{"compound": "Mn2CaP2", "space_group": "P-3m1, trigonal", "system": "under uniaxial strain of +0.75% in the [0001] direction", "method": "GGA-PBEsol", "theoretical band gap [eV]": 0.00}
{"compound": "PbSnLi2Se3", "space_group": "Cm, monoclinic", "method": "B3PW91", "theoretical band gap [eV]": 1.32}
{"compound": "Ni2LuB2C", "space_group": "I4/mmm, tetragonal", "experiment": "band gap = 0 eV (a metal, no gap)", "method": "HSE", "theoretical band gap [eV]": 0.00}
{"compound": "fluorite CdF2", "space_group": "Fm-3m, cubic", "experiment": "band gap = 8.0 eV (cubic fluorite)", "method": "LDA (VWN)", "theoretical band gap [eV]": 2.70}
{"compound": "Hg4Se3S", "space_group": "Amm2", "system": "-3% uniaxial strain along [010]", "method": "GGA-PBEsol", "theoretical band gap [eV]": 0.00}
{"compound": "AgRu2", "space_group": "I4/mcm", "method": "HISS", "theoretical band gap [eV]": 0.00}
{"compound": "Cu2Ti4SbP5", "space_group": "Fmm2", "method": "GGA-PBEsol", "theoretical band gap [eV]": 0.00}
{"compound": "Ga5P4Sb", "space_group": "I-4m2", "method": "DFT-LDA", "theoretical band gap [eV]": 0.60}
{"compound": "chalcopyrite CdGeAs2", "system": "applied [001]–[110] shear of +3.6%", "experiment": "unstrained CdGeAs2 (I-42d): band gap = 0.53 eV", "method": "B1WC", "theoretical band gap [eV]": 0.35}
{"compound": "hexagonal WSi2", "space_group": "P6222", "system": "+1.6% uniaxial strain along [11-20], other dimensions held", "experiment": "WSi2 (hexagonal, P6222): band gap = 0.4 eV (film, from temperature dependence of resistivity, resistivity versus temperature)", "method": "N12", "theoretical band gap [eV]": 0.00}
{"compound": "rock-salt MgSe", "space_group": "Fm-3m", "system": "at 4.5 GPa", "experiment": "MgSe (zinc blende, F-43m) at ambient pressure: band gap = 4.05 eV (300 K)", "method": "HSE", "theoretical band gap [eV]": 2.77}
{"compound": "CdTa2Cl6", "space_group": "C2/m, monoclinic", "method": "HSE06+D3(BJ)", "theoretical band gap [eV]": 0.00}
{"compound": "ZnTeO4", "space_group": "P2/c, monoclinic", "system": "+1.2% (010) biaxial strain", "method": "HSE", "theoretical band gap [eV]": 2.83}
{"compound": "InSrGeH", "space_group": "P3m1, trigonal", "method": "GGA-PBEsol", "theoretical band gap [eV]": 0.51}
{"compound": "LiO8", "space_group": "C2, monoclinic", "system": "-2.4% (001) biaxial strain", "method": "MS2", "theoretical band gap [eV]": 0.00}
{"compound": "Cd6Se3Te2S", "space_group": "P31m, trigonal", "method": "HISS", "theoretical band gap [eV]": 1.89}